## ordered Rb$_{0.5}$Na$_{0.5}$VO$_{3}$ (space group C2/c)
r2SCAN+rVV10 results
density: 3.35 g/cc
E$_{hull}$ (compound itself excluded from the hull): -4 meV per atom
E$_{coh}$: 5.44 eV per atom

## BaGdMo$_{2}$N$_{5}$ (space group P4/mmm)
DFT-r2SCAN results
calculated VBM–CBM gap: 0.00 eV

## VO$_{2}$ (space group Pbcn), double counting: fixed, kelvin: 300
PBEsol+DMFT at 300 K with a fixed double counting, paramagnetic results
DMFT bandgap E$_{g}$ in the PM phase: 0.0 eV
ratio of the DMFT effective mass to the band mass: 2.5
Sommerfeld coefficient γ per formula unit from DMFT: 21.1 mJ/(mol K²)
largest long-time local moment (z component, paramagnetic DMFT): 0.6 Bohr magnetons
largest equal-time local moment ⟨m_z²⟩^(1/2) from dynamical mean-field theory (DMFT): 1.62 Bohr magnetons
measured: VO2 (phase not stated): band gap 0.67 eV (semiconducting state, below transition)

## Ti$_{2}$Ta$_{6}$O$_{11}$ (space group P$\bar{3}$m1)
DFT-PBE results
density: 9.52 g/cc
E$_{hull}$ (compound itself excluded from the hull): 75 meV per atom
E$_{coh}$: 7.33 eV per atom
density of states at the Fermi level: 0.18 per eV per atom

## Na2[B(OH)4]Cl (space group P4/nmm)
r2SCAN+rVV10 results
formation energy: -1.74 eV per atom

## VCr$_{2}$B$_{2}$C (space group Cmmm)
DFT-r2SCAN results
calculated VBM–CBM gap: 0.00 eV

## Ta$_{2}$Nb$_{2}$O$_{5}$F$_{10}$ (space group Imm2)
r2SCAN+rVV10 results
density: 5.03 g/cc
E$_{coh}$: 6.02 eV per atom

## MgZr4Nb5 (space group P4/mmm)
DFT-r2SCAN results
formation energy: 0.04 eV per atom

## TlLuF$_{4}$ (space group Pnma)
DFT-HSE06 results
calculated VBM–CBM gap: 3.88 eV

## Cs2O (space group Fd-3m)
DFT-PBE results
average volume per atom: 36.7 Å³/atom
measured: Cs2O (R-3m): volume 33.10 Å³/atom (diffraction)

## SrMn$_{4}$O$_{8}$ (space group I4/m)
r2SCAN+U results
density: 5.20 g/cc
E$_{hull}$ (compound itself excluded from the hull): 53 meV per atom
density of states at the Fermi level: 0.17 per eV per atom

## BaCaSn (space group F$\bar{4}$3m)
DFT-r2SCAN results
density: 3.80 g/cc
E$_{coh}$: 3.16 eV per atom

## ZnMnPt2O6 (space group Cmmm)
DFT-r2SCAN results
average volume per atom: 10.9 Å³/atom

## BaMn2O3 (space group Immm)
DFT-r2SCAN results
largest atom-resolved magnetic moment: 3.91 Bohr magnetons
magnetisation μ$_{0M}$: 0.00 T
energetic preference for ferromagnetism over the lowest-lying alternative ordering: -130 meV per magnetic atom
measured: ordered moment 4.7 μB (for Mn, roughly, at 3 K, by neutron diffraction, on a powder)

## Ce4ZrO10 (space group R-3m)
DFT-r2SCAN results
average volume per atom: 12.9 Å³/atom

## Zr$_{3}$C$_{2}$N (space group P6$_{3}$/mmc)
DFT-r2SCAN results
average volume per atom: 13.0 Å³/atom

## HfZr$_{2}$Se$_{2}$S$_{4}$ (space group P$\bar{3}$m1)
r2SCAN+rVV10 results
average volume per atom: 23.6 Å³/atom

## RbAlS$_{2}$ (space group C2)
r2SCAN+rVV10 results
formation energy: -1.46 eV per atom

## BaRu2O6 (space group F222)
DFT-r2SCAN results
largest atom-resolved magnetic moment: 0.87 Bohr magnetons
magnetisation μ$_{0M}$: 0.00 T
energetic preference for ferromagnetism over the lowest-lying alternative ordering: -99 meV per magnetic atom

## GdB2C2 (space group P4/mbm)
DFT-r2SCAN results
largest atom-resolved magnetic moment: 6.97 Bohr magnetons
magnetisation μ$_{0M}$: 0.00 T
absolute spin polarisation at the Fermi level: 0.0 %
energetic preference for ferromagnetism over the lowest-lying alternative ordering: -6 meV per magnetic atom

## Ti$_{5}$Ga$_{3}$ (space group P6$_{3}$/mcm)
DFT-r2SCAN results
average volume per atom: 16.4 Å³/atom
measured: volume 16.55 Å³/atom (diffraction)

## WTe$_{2}$ (space group P6$_{3}$mc)
r2SCAN+D4 results
formation energy: -0.07 eV per atom
measured: WTe2 (Pmn21): formation enthalpy -38 kJ/mol (single crystal, 298.15 K, fluorine combustion calorimetry)

## MnNi$_{3}$H$_{4}$ (space group Pm$\bar{3}$m)
DFT-r2SCAN results
average volume per atom: 6.7 Å³/atom

## Tm$_{3}$GaN (space group Pm$\bar{3}$m)
DFT-PBE results
density: 9.71 g/cc
E$_{hull}$ (compound itself excluded from the hull): -11 meV per atom
density of states at the Fermi level: 0.36 per eV per atom